Calculated properties

## anti-NiAs-type NbN, at 12 GPa
PW91 results
density of states within about 0.2 eV of the Fermi level: 0.190 states/eV per atom
mean Fermi velocity: 4.941 10⁵ m/s

## CaGaGeH (P3m1)
HSE06+D3(BJ) results
computed smallest direct gap: 1.597 eV

## Nb3Sb (Pm-3n), -3.6% uniaxial strain along [001], other dimensions held
DFT-PBE results
energy relative to the unstrained cell: 26.15 meV/atom
uniaxial stress, positive in tension: -13.05 GPa

## WSi (No. 221)
DFT-PBE results
volume: 14 Å³/atom

## zinc blende ZnS, +1.6% (001) biaxial strain, out-of-plane dimension fixed
rev-vdW-DF2 results
mean electron effective mass: 0.16 m_e
measured: unstrained ZnS (F-43m): electron mass = 0.2 m_e (infrared cyclotron resonance in pulsed fields)

## In2GaAlN4 (No. 111)
PET-OMAD-S (machine-learned potential) results
volume: 13 Å³/atom

## anti-rutile Ti2N
MACE-MPA-0 (machine-learned potential) results
volume: 12 Å³/atom
measured: volume = 12.37 Å³/atom (diffraction)

## TaWTiRu (No. 216)
DFT-PBE results
density of states within about 0.2 eV of the Fermi level: 0.546 states/eV per atom
mean Fermi velocity: 4.694 10⁵ m/s